* gold dioxide [Fd-3m, No. 227]: PBE (remark: doubtful) density of states N(E) averaged over approximately E_F ± 0.4 eV 0.928 states/eV per atom
* CS2Ta3 [Amm2, No. 38]: r2SCAN density of states N(E) averaged over approximately E_F ± 0.4 eV 0.449 states/eV per atom
* La2O9Sn3Sr [P-3m1, No. 164], at 10 GPa: PBEsol density of states N(E) averaged over approximately E_F ± 0.4 eV 0.436 states/eV per atom
* Ag9BiIn2 [P2/m, No. 10]: r2SCAN density of states N(E) averaged over approximately E_F ± 0.4 eV 0.272 states/eV per atom
* NiPdSi2 [Pmm2, No. 25]: TPSS density of states N(E) averaged over approximately E_F ± 0.4 eV 0.286 states/eV per atom
* Y166 [P6/mmm, No. 191], +2.4% uniaxial strain along [0001]: WC density of states N(E) averaged over approximately E_F ± 0.4 eV 0.609 states/eV per atom, spin polarization around the Fermi energy -17.34 %, largest local magnetic moment (spin contribution) 2.430 μB; vs experiment: unstrained YMn6Sn6 (P6/mmm): ordered moment 2.25 μB (for Mn, 2 K, neutron diffraction)
* Cu3O12Si4 [Im-3, No. 204]: r²SCAN+rVV10 density of states N(E) averaged over approximately E_F ± 0.4 eV 0.239 states/eV per atom, spin polarization around the Fermi energy 84.47 %, largest local magnetic moment (spin contribution) 0.241 μB
* TiMo2TaTe8 [Pmm2]: r2SCAN density of states N(E) averaged over approximately E_F ± 0.4 eV 0.551 states/eV per atom
* PbPdO2 [Imma]: PBE density of states N(E) averaged over approximately E_F ± 0.4 eV 0.115 states/eV per atom
* TiWO2 [P-6]: LDA density of states N(E) averaged over approximately E_F ± 0.4 eV 0.681 states/eV per atom
* Be2Pd3 [Fmmm, No. 69]: PBE (remark: doubtful: it relaxed to a cell whose proportions differ from the given one's by over 8%) density of states N(E) averaged over approximately E_F ± 0.4 eV 0.287 states/eV per atom
* Mo3S7SeV [Cm, No. 8], +1.12% shear strain between [001] and [010]: PBE+D3(BJ) (remark: doubtful) density of states N(E) averaged over approximately E_F ± 0.4 eV 0.257 states/eV per atom
* Ruddlesden–Popper FFeO3Sr2, no spin: r2SCAN (remark: doubtful) density of states N(E) averaged over approximately E_F ± 0.4 eV 0.568 states/eV per atom
* Al2C4Hf3Nb3 [P3m1, No. 156]: PBEsol density of states N(E) averaged over approximately E_F ± 0.4 eV 0.329 states/eV per atom
* CeNiSn [Pnma], started as Pna21: LDA density of states N(E) averaged over approximately E_F ± 0.4 eV 2.127 states/eV per atom
* Pt2SSe3 [Pm, No. 6], Pm order with 42% unlike pairs: r²SCAN+D3(BJ) density of states N(E) averaged over approximately E_F ± 0.4 eV 0.151 states/eV per atom, relative energy E_rel (reference: P2/m ordering) 0.836 meV per atom
* Ca3Ge8La [P-4m2, No. 115], +0.5% biaxial strain in the (100) plane: r2SCAN density of states N(E) averaged over approximately E_F ± 0.4 eV 0.291 states/eV per atom, energy relative to the unstrained structure 0.099 meV per atom, mean in-plane stress (negative in compression) 0.235 GPa
* Al11Ga [Amm2, No. 38], +1.12% shear strain between [010] and [001]: PBEsol density of states N(E) averaged over approximately E_F ± 0.4 eV 0.387 states/eV per atom, energy relative to the unstrained structure 0.076 meV per atom, shear stress component 0.230 GPa
* beta-BiPd, +0.5% uniaxial strain along [100]: PBE density of states N(E) averaged over approximately E_F ± 0.4 eV 0.471 states/eV per atom, energy relative to the unstrained structure 0.087 meV per atom, σ_uniaxial (tensile > 0) 0.214 GPa
* C14 HfAl2 [P63/mmc], -0.8% biaxial strain in the (0001) plane: r²SCAN+rVV10 density of states N(E) averaged over approximately E_F ± 0.4 eV 0.303 states/eV per atom
* Ti7NbN8 [C2/m], +1% uniaxial strain along [100]: PBEsol density of states N(E) averaged over approximately E_F ± 0.4 eV 0.418 states/eV per atom, energy relative to the unstrained structure 1.185 meV per atom, σ_uniaxial (tensile > 0) 4.038 GPa
* Ti5Nb5Ge6 [Amm2], +3.6% uniaxial strain along [100]: PBEsol density of states N(E) averaged over approximately E_F ± 0.4 eV 0.762 states/eV per atom, energy relative to the unstrained structure 17.89 meV per atom, σ_uniaxial (tensile > 0) 9.441 GPa
* As2Ni4Ti [P4_2/mnm, No. 136], +3% uniaxial strain along [110], other dimensions held: revPBE density of states N(E) averaged over approximately E_F ± 0.4 eV 0.843 states/eV per atom
* HfN3Nb2 [P2/m, No. 10]: PBE density of states N(E) averaged over approximately E_F ± 0.4 eV 0.417 states/eV per atom
* Mo3N2W [Cm, No. 8], -1.5% biaxial strain in the (001) plane: r2SCAN density of states N(E) averaged over approximately E_F ± 0.4 eV 0.584 states/eV per atom, energy relative to the unstrained structure 9.246 meV per atom, mean in-plane stress (negative in compression) -7.323 GPa
* C2TaTi [P2/m, No. 10]: PBE density of states N(E) averaged over approximately E_F ± 0.4 eV 0.292 states/eV per atom
* MoS8TaW2 [Pmm2, No. 25], on the lattice of TaW2MoSe8: LDA density of states N(E) averaged over approximately E_F ± 0.4 eV 0.265 states/eV per atom
* LiTi2S4 [Fd-3m]: TPSS (remark: doubtful) density of states N(E) averaged over approximately E_F ± 0.4 eV 0.485 states/eV per atom
* HfMo2N3 [C2/m, No. 12], C2/m order with 33% unlike pairs: WC density of states N(E) averaged over approximately E_F ± 0.4 eV 0.370 states/eV per atom
* La-123 (La-123): r2SCAN (remark: doubtful) density of states N(E) averaged over approximately E_F ± 0.4 eV 0.281 states/eV per atom
* Th3Cd5 [Cmcm], on the lattice of Th3Tl5: r2SCAN density of states N(E) averaged over approximately E_F ± 0.4 eV 0.982 states/eV per atom
* Co3Nb2Ni [P6_3/mmc, No. 194]: PBEsol density of states N(E) averaged over approximately E_F ± 0.4 eV 1.487 states/eV per atom